Co2AgCu (Cm), (010) surface, 7.7 Å film
functional: vdW-DF-cx
work function φ: 4.19 eV

NiCoSi₄ (#129)
functional: GGA-PBEsol
DOS within ~0.4 eV of EF: 0.185 states/eV per atom

germanium(IV) nitride (#220), neutral interstitial Ge (Geᵢ), supercell size: 28 atoms, chemical potential limit: Ge-rich
functional: LDA
ΔEf: 7.21 eV

Ag₂CsI₃ (#63)
functional: GGA-PBEsol
enthalpy of formation: -0.83 eV per atom

hexagonal molybdenum monophosphide
functional: LDA
remark: doubtful: it includes the strain energy of another functional's geometry
enthalpy of formation: -0.77 eV per atom

Mn₂CsP₂ (#139)
functional: PET-OMat-S (machine-learned potential)
cell volume per atom: 21.7 Å³/atom
experiment: volume 23.87 Å³/atom (diffraction)

ZnCdSeTe (#160), neutral Cd-on-Zn antisite (Cd_Zn), 28-atom cell, chemical potentials of the pure elements
functional: LDA
remark: doubtful: it includes the strain energy of another functional's geometry
ΔEf: -0.18 eV

Hf₄SeS₃Te₄ (#156), 2D sheet, layer count 1
functional: LDA
work function φ: 4.99 eV

Cu₅Ni₂ (#12)
functional: MACE-MPA-0 (machine-learned potential)
compression modulus: 147 GPa

zincblende gallium(III) antimonide(110) surface, film thickness 8.8 Å
functional: GGA-PBEsol
IP: 4.47 eV
experiment: ionisation energy 4.76 eV (single crystal, (110) face, photoelectric threshold)

Hg3Zn3Te4Se2 (Cm)
functional: PET-MAD-S 1.6 (machine-learned potential)
compression modulus: 45 GPa

Li₂SbNbO₆(112̄0) surface (#148), film thickness 7.8 Å
functional: GGA-PBE
electron affinity (EA): 5.00 eV

Ga₂InSe₂S (#8), 2D sheet, layer count 1
functional: PBE0@PBE
remark: doubtful
IP: 6.71 eV

HfTi₃CN₃ (#160), (0001) biaxial strain, ε∥ = +4.5%
functional: GGA-PBEsol
a-axis length: 3.188 Å
lattice parameter c: 28.93 Å

BiSbTe₃, Cl-on-Te substitution (Cl_Te) (next to 2 Bi and 1 Sb) in a sheet, 1 of 12 replaced
functional: GGA-PBEsol
remark: doubtful
work function φ: 4.29 eV

LaAuO₂ (#194), Cd-on-La substitution (Cd_La), dopant: Cd, 25%
functional: GGA-PBEsol
a-axis length: 3.799 Å
lattice parameter c: 11.74 Å
average of the 6 shortest interatomic distances from the doping site: 2.353 Å
relative change in volume per atom: -3.381 %